Computed values

ZrTi5N6 in C2/m, -1.2% uniaxial strain along [010] by r2SCAN => density of states N(E) averaged over approximately E_F ± 0.4 eV 0.385 states/eV per atom
monoclinic CuIn2Al3O8 in Cm by LDA => average volume per atom 11 Å³ per atom
monoclinic RhCo2 in C2/m, uniaxial strain ε = -1% along [010] by PBEsol => average volume per atom 12 Å³ per atom
Rb3LiGe4 in Pnma, on the lattice of K3LiGe4 by PBEsol (remark: doubtful) => directionally averaged hole effective mass (harmonic mean) 0.618 m_e
rhombohedral SnPbGe2 in R3m, uniaxial strain ε = +1% along [0001] by PBE => average volume per atom 32 Å³ per atom
cubic metallic silver (Ag) in Fm-3m by PBE => average volume per atom 18 Å³ per atom; vs experimental value: volume = 17.05 Å³/atom (293 K, diffraction)
tetragonal Ba3ZrTi2O9 in P4/mmm, -2.4% isotropic strain within the (001) plane by WC => calculated VBM–CBM gap 1.8 eV
tetragonal BaPbSn2O6 in P4/mmm, uniaxial strain ε = +1.6% along [110] by r2SCAN+rVV10 => average volume per atom 14 Å³ per atom
orthorhombic Al3B3N5As in Amm2 by PET-OMAD-S (machine-learned potential) => wavenumber of the lowest-lying optical phonon at the Brillouin zone centre (negative if imaginary) -259.6 cm⁻¹
cubic iron monoxide (FeO) in Fm-3m, input structure in space group R-3m by PBEsol => density of states N(E) averaged over approximately E_F ± 0.2 eV 0.654 states/eV per atom, average Fermi velocity 3.127 10⁵ m/s, spin polarisation near the Fermi level -93.15 %, largest single-site spin moment (m_max) 3.604 μB, ΔE relative to the B1 phase 0.00 meV/atom; vs experimental value: ordered moment = 4.03 μB (for Fe, for the composition Fe₀.₉₉O, at 8 K, by neutron diffraction, on a powder)
WMoCuAl5 in P4/mmm, +1.5% biaxial strain in the (110) plane by EAM (force field) => strain energy E_s 3.384 meV/atom, direction-averaged in-plane stress σ_ip (positive for tension) 2.075 GPa
tetragonal ordered Sc0.5Ga0.5N in P4/mmm, uniaxial strain ε = -2.4% along [100] by PET-OMAD-S (machine-learned potential) => average volume per atom 10 Å³ per atom